First-principles data

[PBEsol] L12 NbRu3 (Pm-3m), +1% uniaxial strain along [001] (remark: without LO-TO splitting): highest Γ-point phonon frequency = 210 cm⁻¹
[PET-OMat-S (machine-learned potential)] FeSi-type RuGe (remark: without LO-TO splitting): highest Γ-point phonon frequency = 287 cm⁻¹
[MACE-MPA-0 (machine-learned potential)] MoNiSi2 (Cm) (remark: without LO-TO splitting): highest Γ-point phonon frequency = 289 cm⁻¹
[r2SCAN+D3(BJ)] ZrTiPt2Si2 (P-4m2) (remark: without LO-TO splitting): highest Γ-point phonon frequency = 362 cm⁻¹
[r2SCAN] ordered ZnS0.75Se0.25 (P-4m2, #115) (remark: without LO-TO splitting): highest Γ-point phonon frequency = 330 cm⁻¹
[PBEsol] HfTiSi (P4/nmm, #129), +1.6% uniaxial strain along [110] (remark: without LO-TO splitting): highest Γ-point phonon frequency = 365 cm⁻¹
[vdW-DF-cx] SrCa2SnO (P4/mmm, #123) (remark: without LO-TO splitting): highest Γ-point phonon frequency = 327 cm⁻¹
[GFN1-xTB (tight binding)] rhombohedral Bi2Se3 (R-3m, #166), -4.5% uniaxial strain along [0001], other dimensions held (remark: without LO-TO splitting): highest Γ-point phonon frequency = 211 cm⁻¹; vs expt.: unstrained Bi2Se3 (R-3m): highest zone-centre phonon 174.5 cm⁻¹ (single crystal, Raman scattering)
[PET-OMat-S (machine-learned potential)] B3N2P (I-4m2), +3% uniaxial strain along [100] (remark: without LO-TO splitting): highest Γ-point phonon frequency = 967 cm⁻¹
[r2SCAN+rVV10] Sn2MoSiO6 (R3, #146) (remark: without LO-TO splitting): highest Γ-point phonon frequency = 710 cm⁻¹
[PBEsol] Al4P2AsSb (Amm2) (remark: without LO-TO splitting): highest Γ-point phonon frequency = 412 cm⁻¹
[rVV10] ScSnSbTe4 (R3m) (remark: without LO-TO splitting): highest Γ-point phonon frequency = 212 cm⁻¹
[PET-MAD-S 1.6 (machine-learned potential)] Ga4BP5 (I-4m2) (remark: without LO-TO splitting): highest Γ-point phonon frequency = 649 cm⁻¹
[r2SCAN] Ge2SiN4 (Imma, #74), -0.75% biaxial strain in the (001) plane (remark: without LO-TO splitting): highest Γ-point phonon frequency = 914 cm⁻¹
[r2SCAN] K2CdBr2Cl2 (C2/m, #12) (remark: without LO-TO splitting): highest Γ-point phonon frequency = 235 cm⁻¹
[PET-OMat-S (machine-learned potential)] ScSbO3 (R3m, #160) (remark: without LO-TO splitting): highest Γ-point phonon frequency = 639 cm⁻¹